Calculations on rhombohedral ordered Sn₁.₅Ge₁.₅N₄ [R-3m] with HSE06+D3(BJ) yield a calculated bandgap energy of 1.8 eV.
Experiment gives unstrained InGaZnO4 (phase not stated) a band gap of 3.4 eV. With PBEsol, we obtain for rhombohedral indium gallium zinc oxide InGaZnO₄ [R3m] (under uniaxial strain of +1% in the [11-20] direction) a calculated bandgap energy of 1.1 eV.
When Hf0.5Ti0.5O2 (orthorhombic, Pbcn) is measured, the optical gap is 3.42 eV (film, annealed, indirect allowed transition, XPS Hf:Ti 0.38:0.62, optical absorption). With PBEsol, we obtain for monoclinic ordered Hf₀.₅Ti₀.₅O₂ [Pc] (under uniaxial strain of -1.5% in the [001] direction) a calculated bandgap energy of 3.2 eV.
Calculations on orthorhombic ordered PbS₀.₂₅Se₀.₇₅ [Pmm2] (initial structure: Pm) with rev-vdW-DF2 yield a calculated bandgap energy of 0.3 eV.
Calculations on monoclinic indium gallium aluminum arsenide In₂Ga₂AlAs₅ [Cm] (under uniaxial strain of +1.5% in the [001] direction) with HSE06@PBE yield a calculated bandgap energy of 0.8 eV.
With HSE03, we obtain for tetragonal HgCd₂SeTe₂ [I-4m2] a calculated bandgap energy of 0.5 eV.
With r2SCAN, we obtain for trigonal WSiC₂ [P3m1] (P3m1 ordering, 25% unlike pairs) a calculated bandgap energy of 0.0 eV.
In the lab, Li3VO4 (Pmn21) shows an optical gap of 3.87 eV (single crystal, UV-visible transmission edge). Calculations on γ-Li₃VO₄ with B3LYP yield a calculated bandgap energy of 5.8 eV.
When unstrained SnO2 (tetragonal, P42/mnm) is measured, the band gap is 3.6 eV. With revPBE+D3, we obtain for monoclinic tin oxide SnO₂ [C2] (+2% isotropic strain within the (001) plane) a calculated bandgap energy of 2.4 eV.
With r2SCAN, we obtain for K2PtH4 [I4/mmm] (-1.6% uniaxial strain along [100]) a calculated bandgap energy of 3.0 eV.
Calculations on monoclinic lithium silver chloride LiAg₃Cl₄ [C2/m] (-1.5% isotropic strain within the (001) plane) with HSE06@PBE yield a calculated bandgap energy of 2.9 eV.
Calculations on a 2D sheet of Hf₃TiSSe₇ with LAK yield a calculated bandgap energy of 0.5 eV.
In experiments on unstrained Al2O3 (phase not stated), the band gap is 8.7 eV (approximate value). Calculations on Al2O3 [R3m] (-1.5% uniaxial strain along [11-20]) with r2SCAN yield a calculated bandgap energy of 4.9 eV.
With GLLB-SC, we obtain for dolomite-type BaB₂TiO₆ [R-3] (under uniaxial strain of +1% in the [0001] direction) a calculated bandgap energy of 4.9 eV.
With RPBE, we obtain for orthorhombic ruthenium palladium germanide RuPdGe₂ [Pmn2₁] (+0.75% isotropic strain within the (100) plane) a calculated bandgap energy of 0.0 eV.
Calculations on yellow-phase CsSnI₃ [Pnma] with PBE0@PBE yield a calculated bandgap energy of 3.3 eV.
Calculations on orthorhombic SnSO₅ [Pnma] with PBE0 yield a calculated bandgap energy of 2.6 eV.
With PBEsol, we obtain for rhombohedral lanthanum iron aluminum oxide La₂FeAlO₆ [R-3] (under uniaxial strain of -1.5% in the [0001] direction) (remark: doubtful) a calculated bandgap energy of 0.0 eV.
Calculations on tetragonal Sr₂RuGeO₆ [I4/m] with PBE yield a calculated bandgap energy of 0.0 eV.
Calculations on orthorhombic cadmium nickel oxide CdNiO₂ [Pmmm] with LDA yield a calculated bandgap energy of 0.0 eV.
With r2SCAN, we obtain for a sheet of Hf3TaSe8 a calculated bandgap energy of 0.0 eV.
Calculations on orthorhombic BaGeZr₂O₆ [Pmm2] with r2SCAN0 yield a calculated bandgap energy of 5.5 eV.
Calculations on monoclinic hafnium tungsten titanium oxide HfWTi₂O₈ [Pm] (under uniaxial strain of -3% in the [100] direction) with r2SCAN yield a calculated bandgap energy of 0.0 eV.
With GW (G0W0@PBE), we obtain for orthorhombic InAlPAs [Pmm2] (+1.2% isotropic strain within the (001) plane) a calculated bandgap energy of 1.5 eV.
Calculations on trigonal HfMoS₃Te [P3m1] (+1% isotropic strain within the (0001) plane) with rev-vdW-DF2 yield a calculated bandgap energy of 0.0 eV.
With PBE, we obtain for tetragonal SbCoO₃ [P4mm] (external pressure of 6 GPa) a calculated bandgap energy of 0.0 eV.
With PBE, we obtain for Pb2BiTaO6 [Pmm2] a calculated bandgap energy of 1.3 eV.
Measurements on In0.5Ga1.5O3 (alloy, monoclinic beta-Ga2O3 type (dominant), C2/m) find a band gap of 4.55 eV (film). With HSE06@PBE, we obtain for rhombohedral ordered In₀.₅Ga₁.₅O₃ [R-3] a calculated bandgap energy of 3.7 eV.
With rSCAN, we obtain for cubic copper cobalt sulfide CuCo₅S₈ [F-43m] a calculated bandgap energy of 0.0 eV.
With PBE0@PBE, we obtain for tetragonal rubidium potassium mercury oxide RbKHgO₂ [I4mm] (under uniaxial strain of +1.2% in the [001] direction) a calculated bandgap energy of 4.2 eV.
As measured, Si0.5Ge0.5 (alloy, amorphous) has an optical gap of 1.45 eV (film, hydrogenated a-Si,Ge:H, about 50 at.% Ge, glow discharge, Tauc plot). With PBE0@PBE, we obtain for zinc-blende SiGe [F-43m] (+1.6% biaxial strain in the (110) plane, other dimensions held) a calculated bandgap energy of 1.6 eV.
Calculations on tetragonal PbTiO₂Se [P4mm] with HSE06 yield a calculated bandgap energy of 1.5 eV.